First-principles data

AlSc3GaN5 (Cm, no. 8); vdW-DF; calculated direct band gap 1.615 eV
MoGeSi (I4mm, no. 107), -2% (001) biaxial strain; LDA (VWN); electronic density of states near the Fermi level (within about 0.2 eV) 0.163 states/eV per atom; average Fermi velocity 4.553 10⁵ m/s
rutile-type VF2, +0.5% (001) biaxial strain; MACE-MPA-0 (machine-learned potential); lowest optical-branch frequency at the BZ center (negative for an imaginary mode) 72.21 1/cm
RuLaSrBaO6 (R3, no. 146), -4.5% (0001) biaxial strain; DFT-PBE; volume 16 Å3/atom
W3TiCN3 (P3m1, no. 156); PET-OMat-S (machine-learned potential); K_0 327 GPa
KLiBi2O6 (R3), on the lattice of KLiNb2O6; DFT-PBE; calculated direct band gap 0.514 eV
rock salt LiBr (Fm-3m, no. 225); PET-MAD-S 1.6 (machine-learned potential); volume 20 Å3/atom; vs lab value: volume = 20.81 Å³/atom (diffraction)
MnFePd2 (P4/mmm); DFT-PBE (remark: not the ground state); lowest optical-branch frequency at the BZ center (negative for an imaginary mode) 114.2 1/cm
SnS2 (I-42d, no. 122), -1.2% (001) biaxial strain; WC; volume 27 Å3/atom
PtMn3 (Pm-3m); DFT-PBE; formation energy per atom -0.1 eV per atom
ferroelectric LiNbO3 (R3c), +3% biaxial strain in the (11-20) plane; PBE0@PBE; calculated energy band gap 6.0 eV; vs lab value: unstrained LiNbO3 (R3c): optical gap = 3.8 eV (optical absorption)
TeCl2 (P4_2/mnm, no. 136); rev-vdW-DF2; volume 38 Å3/atom
Ga3InTeSe3 (P3m1, no. 156), +1% (0001) biaxial strain; PBE+D3(BJ); volume 27 Å3/atom
HgCdSTe (P3m1, no. 156), +1.6% (0001) biaxial strain; PET-OMat-S+D3(BJ) (machine-learned potential); lowest optical-branch frequency at the BZ center (negative for an imaginary mode) 17.54 1/cm
SbNiO3 (R3, no. 146); PBE+U; calculated direct band gap 1.855 eV
wurtzite CdTe (P63mc); PBE0; calculated direct band gap 1.962 eV; vs lab value: CdTe (wurtzite, P63mc): band gap = 1.53 eV (nanostructure, micro-photoluminescence)
GaAlCu2O4 (P-3m1, no. 164); TPSS; electron effective mass m* 0.53 m_e
Ag2KPS4 (I-42m, no. 121), at 4 gigapascals; HSE06@PBE; calculated energy band gap 2.2 eV; vs lab value: Ag2KPS4 (I-42m) at ambient pressure: band gap = 2.92 eV (powder, optical absorption edge)
Li2NbBiO6 (R3), -1.6% uniaxial strain along [1-100]; SevenNet-0 (machine-learned potential); volume 12 Å3/atom
ordered Hf0.5Ti0.5N (P4/mmm, no. 123); DFT (LDA); electronic density of states near the Fermi level (within about 0.2 eV) 0.382 states/eV per atom; average Fermi velocity 7.778 10⁵ m/s; VRH shear modulus G 191.1 GPa; Young's modulus E in the Hill approximation 475.0 GPa; elastic stiffness coefficient c11 554.5 GPa; elastic stiffness coefficient c12 253.7 GPa
PtHgO2 (R-3m, no. 166); DFT-PBE; electronic density of states near the Fermi level (within about 0.2 eV) 0.848 states/eV per atom; average Fermi velocity 3.585 10⁵ m/s
ordered Ge0.5Si0.5O2 (I4_1md, no. 109); DFT-PBE; directionally averaged hole effective mass (harmonic mean) 1.321 m_e
In2GaAl2P5 (Cm); DFT-PBEsol; volume 22 Å3/atom
AlNiLi2O4 (C2/m, no. 12), +3% equibiaxial strain in (001), other strain components zero; DFT-PBEsol; net spin moment 0.1 μ_B/atom